DFT results

* Y2Zn3Sn [P3m1]: r2SCAN meta-GGA calculated VBM–CBM gap 0.00 eV
* PbWO4 [P2/c]: HSE06 hybrid DFT calculated VBM–CBM gap 3.27 eV [experiment: PbWO4 (I41/a): optical gap = 3.8 eV (Urbach fit of room-temperature absorption edge)]
* ScTeI [P21/m]: HSE06 hybrid DFT calculated VBM–CBM gap 1.95 eV
* KScSeS [R-3m]: HSE06 hybrid DFT calculated VBM–CBM gap 2.09 eV
* ScVB4 [P6/mmm]: r2SCAN meta-GGA calculated VBM–CBM gap 0.00 eV
* ThWO4(TeO3) [P21/c]: an optimally tuned hybrid with spin-orbit coupling calculated VBM–CBM gap 5.05 eV
* K2O [P-62m]: HSE06+D3 calculated VBM–CBM gap 3.77 eV
* Sb2O3 [Ama2]: HSE06 hybrid DFT calculated VBM–CBM gap 4.11 eV [experiment: Sb2O3 (senarmontite, Fd-3m): band gap = 4.2 eV]
* BiSeBr [Pnma]: G0W0 with spin-orbit coupling calculated VBM–CBM gap 1.73 eV [experiment: optical gap = 1.54 eV (light polarised E perpendicular to c)]
* TlGa(SO4)2 [P321]: HSE06 hybrid DFT calculated VBM–CBM gap 6.31 eV
* SrS7O22 [P1]: HSE06 hybrid DFT calculated VBM–CBM gap 6.97 eV
* ThBeBH [P3m1]: r2SCAN meta-GGA calculated VBM–CBM gap 0.46 eV
* La5DyAl2 [Pmmn]: r2SCAN meta-GGA (remark: 4f levels left out) calculated VBM–CBM gap 0.00 eV
* CsErZnTe3 [Cmcm]: HSE06 hybrid DFT (remark: 4f levels left out) calculated VBM–CBM gap 2.11 eV [experiment: band gap = 2.12 eV (approximate value)]
* Na2TlTaSe4 [Fmm2]: HSE06 hybrid DFT calculated VBM–CBM gap 2.60 eV
* CsBaF3 [Cmcm]: HSE06 hybrid DFT calculated VBM–CBM gap 7.95 eV